First-principles data

When Cs2TeI2Cl4 in C2/m is calculated with r²SCAN+rVV10, the volume per atom is 35.8 Å^3/atom.
When LaIr2Ge2 in I4/mmm is calculated with GGA-PBEsol, the electrical resistivity at 300 K is 20.5 uOhm cm.
We ran r²SCAN on Zr₂PTe in P6₃/mmc (spin-paired calculation) and found that its volume per atom is 21.6 Å^3/atom.
We ran PET-OMat, harmonic, on a structure that the potential relaxed and DFT didn't on LiCu₅Be(BF₄)F₁₂ in P1 and found that its frequency of the softest zone-centre optic mode with a machine-learning interatomic potential (negative when imaginary) is 73 1/cm, its highest Γ-point phonon frequency without LO-TO splitting (machine-learning potential) is 1098 1/cm, its MLIP-predicted frequency of the softest cell-doubling mode (negative for an unstable mode) is 34 1/cm, its largest imaginary phonon frequency from a machine-learning potential (given as negative, 0 if none) is 0 1/cm, its upper limit of the phonon spectrum predicted by an ML potential is 1134 1/cm and its mean phonon frequency ⟨ω⟩ (MLIP) is 314 1/cm.
We ran r²SCAN+rVV10 on Hg₂P₂O₇·2H₂O in P-1 and found that its volume per atom is 10.8 Å^3/atom. Measurements on it find a volume of 11.19 Å³/atom (diffraction).
We ran r²SCAN on the sodium barium lanthanum chloride NaBaLaCl₆ in P3 and found that its total magnetic moment per atom is 0.00 Bohr magnetons per atom.
When Rb2CdCr2O8·2H2O in P-1 is calculated with r²SCAN+rVV10, the density is 3.60 g/cc, the E_hull (compound itself excluded from the hull) is -16 meV atom⁻¹ and the atomisation energy per atom is 4.25 eV/atom.
When NaAlSi₂S₆ in Cc is calculated with r²SCAN, the volume per atom is 23.5 Å^3/atom.